Relaxed structures from a DFT study of interstitial Ta in GaAs (F-43m)

They can include metastable forms, forms that only their symmetry keeps from distorting, and reference structures, such as a clean host or a free molecule. Many lattices were held, and may come from another functional.

A supercell with the defect (32 As, 32 Ga and 1 Ta atoms, charge +2, net moment 3 μB), relaxed in r2SCAN:
65
Lattice="0 11.3437 0 -11.3437 0 0 0 0 11.3437" pbc="T T T"
Ga -2.839 2.859 0.024
Ga -0.024 5.674 0.024
Ga -8.486 8.506 0.024
Ga -5.671 11.321 0.024
Ga -8.387 2.958 0.123
Ga -0.124 11.222 0.123
As -9.926 1.419 1.43
As -4.254 1.419 1.41
As -1.428 4.265 1.428
As -9.926 7.091 1.41
As -4.254 7.091 1.423
As -7.08 9.917 1.428
As -7.017 4.328 1.491
As -1.491 9.854 1.491
Ga -0.024 2.859 2.839
Ga -2.843 5.678 2.843
Ga -5.667 8.502 2.843
Ga -8.486 11.321 2.839
Ga -2.862 0.02 2.862
Ga -5.648 2.817 2.862
Ga -8.529 5.697 2.862
Ga -11.326 8.483 2.862
As -7.098 1.419 4.254
As -1.41 1.419 4.254
As -9.926 4.247 4.254
As -4.254 4.26 4.254
As -7.085 7.091 4.254
As -1.423 7.091 4.254
As -9.926 9.934 4.254
As -4.254 9.922 4.254
Ga -5.648 0.02 5.648
Ga -2.862 2.817 5.648
Ga -11.326 5.697 5.648
Ga -8.528 8.483 5.648
Ga -8.486 2.859 5.671
Ga -5.667 5.678 5.667
Ga -2.843 8.502 5.667
Ga -0.024 11.321 5.671
As -1.491 4.328 7.017
As -7.017 9.854 7.017
As -9.926 1.419 7.078
As -4.254 1.419 7.098
As -7.08 4.265 7.08
As -9.926 7.091 7.098
As -4.254 7.091 7.085
As -1.428 9.917 7.08
Ga -0.123 2.958 8.387
Ga -8.387 11.222 8.386
Ga -5.671 2.859 8.486
Ga -8.486 5.674 8.486
Ga -2.862 5.697 8.528
Ga -5.648 8.483 8.528
Ga -0.024 8.506 8.486
Ga -2.839 11.321 8.486
Ta -9.926 1.419 9.926
As -7.078 1.419 9.926
As -1.43 1.419 9.926
As -4.254 4.247 9.926
As -9.926 4.267 9.926
As -7.098 7.091 9.926
As -1.41 7.091 9.926
As -9.926 9.915 9.926
As -4.254 9.934 9.926
Ga -5.648 5.697 11.325
Ga -2.862 8.483 11.325

A supercell with the defect (108 As, 108 Ga and 1 Ta atoms, charge +2, net moment 3 μB), relaxed in r2SCAN:
217
Lattice="0 17.0155 0 -17.0155 0 0 0 0 17.0155" pbc="T T T"
Ga -5.679 -0.001 0.001
Ga -8.501 2.837 0.001
Ga -2.847 2.863 0.027
Ga -5.677 5.677 0.005
Ga -0.027 5.683 0.027
Ga -14.179 8.515 0.001
Ga -8.501 8.514 -0.001
Ga -2.841 8.513 0.006
Ga -11.339 11.339 0.005
Ga -5.679 11.337 -0.001
Ga -0.001 11.337 0.001
Ga -14.153 14.169 0.027
Ga -8.503 14.175 0.006
Ga -11.333 16.989 0.027
Ga -14.056 2.96 0.126
Ga -0.126 16.89 0.126
As -15.598 1.418 1.433
As -9.92 1.416 1.416
As -4.261 1.42 1.417
As -7.092 4.255 1.42
As -1.434 4.269 1.434
As -15.6 7.096 1.416
As -9.914 7.102 1.423
As -4.259 7.094 1.419
As -12.761 9.924 1.42
As -7.091 9.925 1.421
As -1.42 9.927 1.42
As -4.267 12.749 1.425
As -15.596 12.755 1.417
As -9.922 12.757 1.419
As -12.747 15.582 1.434
As -7.089 15.596 1.42
As -12.682 4.334 1.495
As -1.498 15.518 1.498
Ga -5.678 2.842 2.841
Ga -0.027 2.863 2.847
Ga -8.503 5.675 2.838
Ga -11.341 8.513 2.838
Ga -5.675 8.511 2.839
Ga -0.006 8.513 2.841
Ga -14.174 11.338 2.841
Ga -8.505 11.341 2.839
Ga -2.84 11.338 2.84
Ga -5.678 14.176 2.84
Ga -14.153 16.989 2.847
Ga -8.503 17.01 2.841
Ga -2.873 0.023 2.873
Ga -11.308 2.813 2.871
Ga -14.202 5.708 2.871
Ga -2.855 5.69 2.855
Ga -16.993 14.143 2.873
Ga -11.326 14.161 2.855
As -12.764 1.416 4.26
As -7.091 1.418 4.255
As -1.417 1.42 4.261
As -15.6 4.252 4.26
As -9.914 4.259 4.265
As -4.259 4.254 4.259
As -12.756 7.102 4.265
As -7.09 7.091 4.256
As -1.419 7.094 4.259
As -15.598 9.925 4.255
As -9.925 9.926 4.256
As -4.257 9.924 4.257
As -1.425 12.749 4.267
As -12.762 12.757 4.259
As -7.092 12.759 4.257
As -15.596 15.599 4.261
As -9.922 15.597 4.259
As -4.267 15.591 4.267
Ga -5.679 0.001 5.679
Ga -0.001 -0.001 5.679
Ga -14.179 2.837 5.678
Ga -8.502 2.836 5.678
Ga -2.841 2.842 5.678
Ga -11.34 5.676 5.676
Ga -5.675 5.676 5.675
Ga -0.005 5.677 5.677
Ga -14.179 8.514 5.678
Ga -8.506 8.51 5.673
Ga -2.839 8.511 5.675
Ga -11.34 11.341 5.675
Ga -5.673 11.343 5.673
Ga 0.001 11.337 5.679
Ga -14.174 14.175 5.678
Ga -8.505 14.177 5.675
Ga -2.84 14.176 5.678
Ga -11.339 17.01 5.677
As -15.598 1.418 7.09
As -9.926 1.418 7.09
As -4.255 1.418 7.091
As -12.76 4.256 7.087
As -7.09 4.256 7.09
As -1.42 4.255 7.092
As -15.598 7.09 7.09
As -9.924 7.092 7.09
As -4.256 7.091 7.09
As -12.76 9.926 7.09
As -7.09 9.926 7.09
As -1.421 9.925 7.091
As -15.598 12.761 7.091
As -9.924 12.76 7.09
As -4.257 12.759 7.091
As -12.761 15.596 7.092
As -7.091 15.595 7.091
As -1.42 15.596 7.089
Ga -14.179 0 8.501
Ga -8.501 0.002 8.501
Ga -11.339 2.843 8.502
Ga -5.678 2.836 8.502
Ga -0.001 2.837 8.501
Ga -14.173 5.677 8.502
Ga -8.504 5.676 8.504
Ga -2.838 5.675 8.503
Ga -11.34 8.512 8.504
Ga -5.673 8.51 8.506
Ga 0.001 8.514 8.501
Ga -14.18 11.338 8.502
Ga -8.506 11.343 8.506
Ga -2.839 11.341 8.505
Ga -11.341 14.178 8.503
Ga -5.675 14.177 8.505
Ga -0.006 14.175 8.503
Ga -2.841 17.01 8.503
As -12.764 1.421 9.919
As -7.09 1.418 9.926
As -1.416 1.416 9.92
As -15.595 4.252 9.919
As -9.921 4.256 9.92
As -4.265 4.26 9.914
As -12.76 7.095 9.921
As -7.09 7.092 9.924
As -1.423 7.102 9.914
As -15.598 9.926 9.926
As -9.924 9.926 9.924
As -4.256 9.926 9.924
As -12.756 12.75 9.914
As -7.09 12.76 9.924
As -1.419 12.757 9.922
As -15.6 15.6 9.92
As -9.914 15.593 9.914
As -4.259 15.596 9.922
Ga -11.307 0.026 11.307
Ga -8.502 2.843 11.339
Ga -2.871 2.813 11.308
Ga -14.152 2.863 11.333
Ga -16.99 5.709 11.307
Ga -11.324 5.692 11.324
Ga -5.676 5.676 11.34
Ga -14.173 8.514 11.339
Ga -8.504 8.512 11.34
Ga -2.838 8.513 11.341
Ga -11.34 11.34 11.34
Ga -5.675 11.341 11.34
Ga -0.005 11.339 11.339
Ga -14.202 14.145 11.308
Ga -8.503 14.177 11.341
Ga -2.855 14.161 11.326
Ga -5.677 17.01 11.339
Ga -0.027 16.989 11.333
As -15.598 1.418 12.747
As -12.745 4.271 12.745
As -1.495 4.334 12.682
As -12.682 15.521 12.682
As -1.434 15.582 12.747
As -9.919 1.421 12.764
As -4.26 1.416 12.764
As -7.087 4.256 12.76
As -15.595 7.097 12.764
As -9.921 7.095 12.76
As -4.265 7.102 12.756
As -12.76 9.929 12.76
As -7.09 9.926 12.76
As -1.42 9.924 12.761
As -15.6 12.756 12.764
As -9.914 12.75 12.756
As -4.259 12.757 12.762
As -7.092 15.596 12.761
Ga -0.126 2.96 14.056
Ga -14.056 16.89 14.056
Ga -8.501 0 14.179
Ga -5.678 2.837 14.179
Ga -11.333 2.863 14.152
Ga -14.153 5.683 14.152
Ga -8.502 5.677 14.173
Ga -2.871 5.708 14.202
Ga -11.339 8.514 14.173
Ga -5.678 8.514 14.179
Ga -0.001 8.515 14.179
Ga -14.179 11.338 14.179
Ga -8.502 11.338 14.179
Ga -2.841 11.338 14.174
Ga -11.308 14.145 14.202
Ga -5.678 14.175 14.174
Ga -0.027 14.169 14.153
Ga -2.847 16.989 14.153
Ta -15.599 1.417 15.599
As -12.747 1.418 15.598
As -7.09 1.418 15.598
As -1.433 1.418 15.598
As -15.598 4.269 15.598
As -9.919 4.252 15.595
As -4.26 4.252 15.6
As -12.764 7.097 15.595
As -7.09 7.09 15.598
As -1.416 7.096 15.6
As -15.598 9.926 15.598
As -9.926 9.926 15.598
As -4.255 9.925 15.598
As -12.764 12.756 15.6
As -7.091 12.761 15.598
As -1.417 12.755 15.596
As -15.598 15.583 15.598
As -9.92 15.6 15.6
As -4.261 15.599 15.596
Ga -11.307 5.709 16.99
Ga -2.873 14.143 16.993

A supercell with the defect (32 As, 32 Ga and 1 Ta atoms, charge +2, net moment 3 μB), relaxed in HSE06 with r2SCAN's correction to the forces for the k-mesh:
65
Lattice="0 11.3332 0 -11.3332 0 0 0 0 11.3332" pbc="T T T"
Ga -2.833 2.855 0.022
Ga -0.023 5.666 0.022
Ga -8.48 8.502 0.022
Ga -5.669 11.312 0.023
Ga -8.377 2.958 0.124
Ga -0.126 11.209 0.125
As -9.917 1.418 1.421
As -4.25 1.418 1.408
As -1.427 4.261 1.427
As -9.917 7.085 1.408
As -4.25 7.084 1.422
As -7.074 9.908 1.427
As -7.009 4.326 1.492
As -1.493 9.842 1.493
Ga -0.022 2.855 2.833
Ga -2.84 5.672 2.84
Ga -5.662 8.495 2.84
Ga -8.48 11.312 2.833
Ga -2.86 0.02 2.86
Ga -5.642 2.814 2.859
Ga -8.521 5.692 2.859
Ga -11.314 8.475 2.86
As -7.093 1.418 4.25
As -1.408 1.418 4.25
As -9.917 4.242 4.25
As -4.25 4.256 4.25
As -7.079 7.084 4.25
As -1.422 7.084 4.25
As -9.917 9.927 4.25
As -4.25 9.913 4.25
Ga -5.643 0.02 5.642
Ga -2.86 2.814 5.642
Ga -11.315 5.692 5.643
Ga -8.521 8.475 5.642
Ga -8.48 2.855 5.668
Ga -5.662 5.672 5.662
Ga -2.84 8.495 5.662
Ga -0.023 11.312 5.669
As -1.492 4.326 7.009
As -7.009 9.842 7.008
As -9.916 1.418 7.079
As -4.25 1.418 7.093
As -7.074 4.261 7.074
As -9.917 7.084 7.093
As -4.25 7.084 7.078
As -1.427 9.908 7.074
Ga -0.124 2.958 8.376
Ga -8.376 11.21 8.376
Ga -5.668 2.855 8.48
Ga -8.48 5.667 8.48
Ga -2.86 5.692 8.521
Ga -5.642 8.475 8.521
Ga -0.022 8.502 8.48
Ga -2.833 11.312 8.48
Ta -9.917 1.418 9.917
As -7.079 1.418 9.916
As -1.421 1.418 9.917
As -4.251 4.242 9.917
As -9.917 4.256 9.916
As -7.093 7.084 9.917
As -1.408 7.084 9.917
As -9.916 9.914 9.916
As -4.25 9.927 9.917
Ga -5.643 5.692 11.315
Ga -2.86 8.475 11.314

A supercell with the defect (32 As, 32 Ga and 1 Ta atoms, charge +2, net moment 3 μB), relaxed in PBEsol with r2SCAN's correction to the forces for the k-mesh:
65
Lattice="0 11.3667 0 -11.3667 0 0 0 0 11.3667" pbc="T T T"
Ga -2.836 2.862 0.019
Ga -0.022 5.679 0.022
Ga -8.506 8.532 0.019
Ga -5.689 11.346 0.022
Ga -8.403 2.965 0.125
Ga -0.125 11.244 0.124
As -9.946 1.422 1.414
As -4.263 1.423 1.408
As -1.433 4.274 1.433
As -9.945 7.106 1.408
As -4.263 7.106 1.426
As -7.094 9.935 1.433
As -7.025 4.344 1.496
As -1.5 9.868 1.499
Ga -0.019 2.862 2.836
Ga -2.85 5.689 2.85
Ga -5.679 8.518 2.85
Ga -8.506 11.349 2.836
Ga -2.868 0.025 2.868
Ga -5.66 2.82 2.867
Ga -8.549 5.708 2.867
Ga -11.343 8.5 2.868
As -7.118 1.423 4.262
As -1.408 1.423 4.262
As -9.945 4.251 4.262
As -4.264 4.268 4.264
As -7.1 7.104 4.264
As -1.426 7.106 4.262
As -4.262 9.942 4.262
As -9.945 9.96 4.262
Ga -5.657 0.026 5.657
Ga -2.867 2.82 5.659
Ga -8.509 2.859 5.692
Ga -11.342 5.711 5.657
Ga -5.681 5.687 5.68
Ga -8.548 8.501 5.659
Ga -2.85 8.518 5.679
Ga -0.023 11.346 5.689
As -1.496 4.343 7.024
As -7.024 9.871 7.024
As -9.95 1.417 7.111
As -4.262 1.423 7.117
As -7.096 4.273 7.096
As -9.946 7.106 7.118
As -4.264 7.104 7.1
As -1.433 9.935 7.094
Ga -0.125 2.965 8.403
Ga -8.403 11.243 8.402
Ga -5.692 2.859 8.509
Ga -8.509 5.676 8.509
Ga -2.867 5.708 8.548
Ga -5.659 8.501 8.548
Ga -0.019 8.532 8.506
Ga -2.836 11.349 8.506
Ta -9.946 1.423 9.946
As -7.111 1.417 9.95
As -1.414 1.422 9.946
As -4.262 4.251 9.945
As -7.118 7.106 9.945
As -1.408 7.106 9.945
As -9.946 9.954 9.946
As -4.263 9.96 9.945
As -9.95 4.257 9.95
Ga -5.657 5.711 11.341
Ga -2.868 8.5 11.343
